First-principles data

tetragonal PbSi₂N₄ (I-42d) / PBEsol / conduction-band effective mass 0.27 mₑ
AlN, biaxial ε_∥ = +0.8%, (11-20) plane / PBE+D3 / mean atomic volume 10.7 Å³ per atom [observed: unstrained AlN (P63mc): volume = 10.43 Å³/atom (diffraction)]
orthorhombic Li₃FeN₂ (Ibam), ε_[010] = +2.4%, uniaxial / PBEsol / theoretical bandgap energy 0.00 eV
RhCuAl3 (P-3m1) / revPBE (remark: doubtful: it includes the strain energy of another functional's geometry) / enthalpy of formation -0.56 eV/atom
orthorhombic AlB₇N₈ (Pmm2), under an applied pressure of 1 GPa / LDA / conduction-band effective mass 0.56 mₑ
trigonal Sc₂Ge₂O₅ (P-3m1) / vdW-DF-C09 / theoretical smallest direct gap 0.986 eV
tetragonal CoPd₂Si₆ (I4/mmm), at the lattice parameters of CoNi₂Si₆ / PBEsol / density of states within about 0.2 eV of the Fermi energy 0.110 states/eV per atom
cubic Li₄Zn₄AsP₃ (P-43m) / HSE06@PBE / theoretical smallest direct gap 1.696 eV
monoclinic Ta₃S₄ (C2/m) / PBE / density of states within about 0.2 eV of the Fermi energy 0.422 states/eV per atom
EuSr2WO6 (P21/c) / PBE+U / total magnetic moment per atom 0.70 μB/atom
orthorhombic In₃AlAsSb₃ (Pmm2) / PET-OMAD-S (machine-learned potential) / shear modulus (VRH average) 22.96 GPa / Young's modulus E in the Hill approximation 58.95 GPa
cubic Y₃InP₄ (Pm-3m) / LDA / enthalpy of formation -1.24 eV/atom
TaSnS3Se (P3m1) / LDA / density of states within about 0.2 eV of the Fermi energy 0.452 states/eV per atom
tetragonal Al₃As₂Sb (I-4m2), biaxial ε_∥ = -1%, (001) plane / LDA / mean atomic volume 24.0 Å³ per atom
cubic Lu₃Co₆Ga₂ (Im-3m) / PBE / mean atomic volume 15.4 Å³ per atom
rhombohedral MgGeO₃ (R-3), at the lattice parameters of MgSiO₃ / LDA / ⟨d_NN⟩ 1.829 Å / avg. NN distance at the Ge site (6 neighbors) 1.854 Å
PtCu3 (C2/m), -1.5% biaxial strain in the (100) plane / r2SCAN / density of states within about 0.2 eV of the Fermi energy 0.349 states/eV per atom / mean Fermi velocity ⟨v_F⟩ 6.980 10⁵ m/s / strain energy per atom 6.514 meV atom⁻¹ / direction-averaged in-plane stress σ_ip (positive for tension) -5.452 GPa
hexagonal TaWB₄ (P-6m2), at the lattice parameters of ZrWB₄ / PBE / ⟨d_NN⟩ 1.979 Å / avg. NN distance at the Ta site (10 neighbors) 2.483 Å
Bi2RuFeO6 (C2/m) / r2SCAN / minimum distance from Fe to its nearest neighbors 1.970 Å / longest Fe–neighbour distance in the first coordination sphere 2.008 Å
tetragonal CuAlO₂ (P4mm) / MACE-MPA-0 (machine-learned potential) / mean atomic volume 11.6 Å³ per atom [observed: CuAlO2 (R-3m): volume = 10.04 Å³/atom (diffraction)]
Ta2GeSn (P3m1) / PBEsol (remark: without LO-TO splitting) / maximum zone-center phonon frequency (no LO-TO splitting) 243 cm^-1
monoclinic Sc₂InN₃ (C2/m) / revPBE (remark: doubtful: it includes the strain energy of another functional's geometry) / enthalpy of formation -0.98 eV/atom
H4MgCdO4, sheet, +1% biaxial strain in its plane / r2SCAN / conduction-band effective mass 0.54 mₑ
α-quartz SiO₂ (P3₂21) / r2SCAN / enthalpy of formation -3.02 eV/atom [observed: formation enthalpy = -910.9 kJ/mol, or -3.147 eV/atom (low quartz (α-quartz), 298 K)]
orthorhombic Ba₄NiNbO₈ (Cmmm) / PBE+U / total magnetic moment per atom 0.07 μB/atom
trigonal CsKHfF₆ (P3m1), at the lattice parameters of CsRbHfF₆ / GW (G0W0 from PBE) / theoretical smallest direct gap 10.52 eV
tetragonal InGa₂AlAs₄ (P-4m2), ε_[100] = -3.6%, uniaxial / r2SCAN (remark: doubtful) / conduction-band effective mass 0.07 mₑ
Sr2ScNbO6 (P4/mmm) / PBEsol / elastic tensor component C33 305.1 GPa / elastic tensor component C44 64.95 GPa / Poisson's ratio (Voigt–Reuss–Hill average) 0.265 / longitudinal wave velocity of the polycrystalline aggregate 7.381 km/s / polycrystalline transverse sound velocity 4.173 km/s / elastic Debye temperature θ_D 585.6 K
orthorhombic W₂MoReS₈ (Pmm2), under biaxial strain of +1.5% in the (010) plane, other dimensions fixed / PBE / density of states within about 0.4 eV of the Fermi energy 0.238 states/eV per atom
triclinic In₈HfSiO₁₆ (P-1), under an applied pressure of 6 GPa / CHGNet 0.3.0+D3(BJ) (machine-learned potential) / mean atomic volume 12.8 Å³ per atom
monoclinic Ga₇P₄Sb₃ (Cm) / PBE / enthalpy of formation -0.25 eV/atom
FeSi-type RuSi (P213) / HSE06@PBE / theoretical bandgap energy 0.52 eV [observed: band gap = 0.26 eV (electrical transport)]